Computed values

| compound | space group | case | theory | calculated VBM–CBM gap [eV] | experiment |
|---|---|---|---|---|---|
| LuN | Fm3̄m, No. 225 | r2SCAN-optimized structure | mBJ | 1.10 | band gap 1.55 eV (rock-salt) |
| Bi2Mo2O9 | P21/c | - | DFT (r2SCAN) | 3.03 | optical gap 2.7 eV (direct transition assumed, diffuse reflectance Tauc plot) |
| defect chalcopyrite ZnIn₂Te₄ | - | at the r2SCAN+rVV10 geometry | CAM-B3LYP | 4.03 | band gap 1.4 eV (roughly, a direct gap, at an unstated temperature, by optical absorption) |
| nine-layer rhombohedral BaRuO₃ | - | - | BEEF-vdW | 0.10 | - |
| rutile-type CrO₂ | - | - | hybrid DFT (HSE06) | 0.00 | - |
| Pb₇Bi₄Se₁₃ | C2/m, No. 12 | - | r2SCANh | 1.25 | band gap 0.23 eV (diffuse reflectance) |
| OsTe2 | Pa-3 | - | hybrid DFT (HSE06) | 0.56 | - |
| orthorhombic LaScO3 | Pnma | on the r2SCAN structure | hybrid DFT (HSE06) | 5.85 | band gap 6.0 eV (onset of optical conductivity) |
| RbAg₂SbS₄ | P3₂21, No. 154 | - | r2SCAN0 | 2.83 | - |
| monoclinic NaSbS₂ | - | - | r2SCAN0 | 2.45 | band gap 1.73 eV (monoclinic, powder, 300 K, UV-Vis diffuse reflectance) |
| rock-salt BaS | Fm-3m | on the r2SCAN+rVV10 structure | hybrid DFT (HSE06) | 3.12 | band gap 3.81 eV (an indirect gap, at an unstated temperature) |
| sulvanite Cu₃NbS₄ | P4̄3m, No. 215 | - | r2SCANh | 2.50 | - |
| AgSbO3 | Fd-3m | - | r2SCAN+D4 | 0.99 | band gap 2.3 eV (powder, spectroscopic ellipsometry) |
| vacancy-ordered double perovskite Cs2TeBr6 | Fm-3m | - | PBE+D3 | 1.97 | optical gap 2.2 eV (optical) |
| rock salt RbBr | Fm3̄m, No. 225 | - | DFT (r2SCAN) | 4.86 | band gap 7.4 eV (rocksalt) |
| RbCu₂VS₄ | Ama2, No. 40 | r2SCAN-optimized structure | G0W0 from r2SCAN | 2.02 | band gap 1.45 eV (optical measurement) |